Calculated properties

r2SCAN+rVV10 predicts that BiGaTe (Pnma) has a bulk modulus B of 29 GPa. r2SCAN+rVV10 gives GeSb4Th5 (I4/m) a bulk modulus B of 87 GPa. DFT (r2SCAN) gives NdZrIr (Pnma) a bulk modulus B of 96 GPa. DFT (r2SCAN) predicts that Ca4Ir6O19 (I23) has a bulk modulus B of 92 GPa. r2SCAN+rVV10 predicts that Bi7Ge8NbTe20 (Cm) has a bulk modulus B of 31 GPa. DFT (r2SCAN) predicts that Nb5GaC2 (Immm) has a bulk modulus B of 210 GPa. r2SCAN+rVV10 predicts that CoCuGe2Zr2 (P3m1) has a bulk modulus B of 153 GPa. r2SCAN+rVV10 gives F48Ge3MnS8 (C2/m) a bulk modulus B of 18 GPa. DFT (r2SCAN) gives AuSe2Sn3 (I4/mmm) a bulk modulus B of 60 GPa. r2SCAN+rVV10 gives aragonite CCaO3 (Pnma) a bulk modulus B of 82 GPa. Measurements on it find a bulk modulus of 65.4 GPa (aragonite, powder, 298 K, high-pressure synchrotron X-ray diffraction). r2SCAN+rVV10 gives Al3Sb3Zr10 (P-62m) a bulk modulus B of 116 GPa. r2SCAN+rVV10 gives Ca3MgS4 (P4/mmm) a bulk modulus B of 66 GPa. r2SCAN+rVV10 predicts that Al2O6Sr3 (R-3) has a bulk modulus B of 106 GPa. r2SCAN+rVV10 gives Pb2SeBr2 (P-3m1) a bulk modulus B of 24 GPa. r2SCAN+rVV10 gives Hf2N2S (P-3m1) a bulk modulus B of 182 GPa. r2SCAN+rVV10 predicts that Sc4O5 (I4/m) has a bulk modulus B of 175 GPa. DFT (r2SCAN) gives Co2In3La7 (Cmmm) a bulk modulus B of 44 GPa. DFT (r2SCAN) gives Ti3W13 (Pm-3m) a bulk modulus B of 277 GPa. r2SCAN+rVV10 predicts that ordered Bi2Se0.5S2.5 (R-3m) has a bulk modulus B of 35 GPa. DFT (PBEsol) gives GaN3Zr4 (P63/mmc) a bulk modulus B of 197 GPa. r2SCAN+rVV10 gives Sc3PdAl3Ge2 (P-62m) a bulk modulus B of 111 GPa. DFT (r2SCAN) predicts that La4OZn2 (I4/mmm) has a bulk modulus B of 58 GPa. DFT (r2SCAN) gives Cu3Nb2Sb4 (P63/mmc) a bulk modulus B of 108 GPa. r2SCAN+rVV10 predicts that Sr2Pd3In (R-3m) has a bulk modulus B of 80 GPa.